tetragonal ruthenium disulphide (RuS<sub>2</sub>) (P4<sub>2</sub>/mnm)
functional: PBEsol
c-axis resistivity–mean free path product: 30.43 10⁻¹⁶ Ω m²

rhombohedral NbNi (R-3m)
functional: PBEsol
heat of formation: 0.13 eV atom⁻¹
lab value: NbNi (phase not stated): formation enthalpy -45.2 kJ/mol, or -0.234 eV/atom

RbGaH4 (I-4m2), +3% shear strain between [001] and [110]
functional: MACE-MPA-0 (machine-learned potential)
energy difference ΔE with respect to the unstrained lattice: -1.019 meV atom⁻¹
shearing stress (τ): -0.446 GPa

SnPtS3Se (P3m1), +1.6% biaxial strain in the (0001) plane, other dimensions held
functional: HSE06@PBE
computed lowest direct band-gap energy E<sub>dir</sub>: 1.796 eV

trigonal MgZnO<sub>2</sub> (P3m1), +3% [0001] uniaxial strain, lateral dimensions fixed
functional: PBEsol
mean nearest-neighbour (NN) spacing: 1.990 Å
smallest first-neighbour distance of magnesium: 1.981 Å
maximum first-shell Mg–neighbour separation r<sub>max</sub>: 2.013 Å

orthorhombic In<sub>3</sub>AlN<sub>2</sub>As<sub>2</sub> (Cmm2)
functional: PBE
computed VBM–CBM gap: 0.00 eV

rock-salt LaP (Fm-3m), +3% biaxial strain in the (001) plane
functional: PBE
atomic volume: 29.1 Å³ per atom
lab value: unstrained LaP (Fm-3m): volume 27.34 Å³/atom (diffraction)

Ba2TiMoO6 (P4/mmm), -3.6% strain along the [110] axis, no transverse cell relaxation
functional: PBEsol
mean nearest-neighbour (NN) spacing: 2.118 Å
smallest first-neighbour distance of titanium: 1.959 Å
maximum first-shell Ti–neighbour separation r<sub>max</sub>: 1.995 Å